DFT results

Within PBEsol, the (10-10) surface of LiAuSn2 (P-3m1) (7.5 Å film) is found to have a surface energy σ of 0.65 J m⁻².
Measurements on Mg2Pb (Fm-3m) find a formation enthalpy of -52.72 kJ/mol (antifluorite, 300 K). Within MACE-MPA-0 (machine-learned potential), Mg2Pb (Fm-3m) is found to have a formation enthalpy of -0.05 eV per atom.
Mn substituting for Fe in bcc Fe (Im-3m) (12.5% Mn) was studied in PBEsol, where its electronic density of states near the Fermi level (within about 0.4 eV) equals 1.089 states/eV per atom, its spin polarisation near the Fermi level equals 41.53 %, its net magnetic moment of the simulation cell (spin only) equals 15.76 Bohr magnetons and its largest local magnetic moment (spin contribution) equals 2.073 Bohr magnetons.
the (11-20) MnSiSb2 surface (#156) (4.0 Å film) was studied in vdW-DF2, where its magnetization M equals 0.89 μB/atom.
Within r2SCAN+rVV10, the (110) surface of indium monoantimonide (InSb) (9.4 Å film) (remark: doubtful: it includes the strain energy of another functional's geometry) is found to have a surface energy σ of 0.53 J m⁻².
the W-Cr compound W6Cr7 (#166) was studied in PET-OMat-S (machine-learned potential), where its modulus of rigidity (Hill average) equals 71.38 GPa, its Young's modulus (Voigt–Reuss–Hill average) equals 195.2 GPa, its elastic constant C11 equals 351.9 GPa, its elastic constant C12 equals 197.0 GPa, its elastic constant C13 equals 184.6 GPa and its elastic constant C33 equals 377.8 GPa.
Within PBE, neutral Pb on the Ti site in tetragonal perovskite lead(II) titanate (30-atom cell, from the pure elements) (remark: doubtful: it includes the strain energy of another functional's geometry) is found to have a formation enthalpy of 7.99 eV.
In the lab, MnTe (P63/mmc) shows an ordered moment of 4.35 μB (single crystal, for Mn, single-crystal neutron diffraction at 90 K). α-manganese monotelluride (#194) was studied in r²SCAN, where its electronic density of states near the Fermi level (within about 0.4 eV) equals 0.037 states/eV per atom and its largest local magnetic moment (spin contribution) equals 4.317 Bohr magnetons.
Within PBEsol, magnesium mercury telluride (MgHg3Te4) (#121) is found to have a formation enthalpy of -0.32 eV per atom.
Within PBEsol, the (010) surface of hafnium platinum silicide (HfPtSi) (#62) (7.7 Å film) is found to have a WF of 4.63 eV.
Ta incorporated on the W sublattice in W-Al compound WAl12 (#204) (1 in 4) was studied in AM05, where its electronic density of states near the Fermi level (within about 0.4 eV) equals 0.370 states/eV per atom.
Within LDA, I incorporated on the Te sublattice (site 2 of 5) in Li2SiMoTe6 (#8) (1 in 18) (remark: doubtful) is found to have a net magnetic moment of the simulation cell (spin only) of 0.001 Bohr magnetons and a largest local magnetic moment (spin contribution) of 0.000 Bohr magnetons.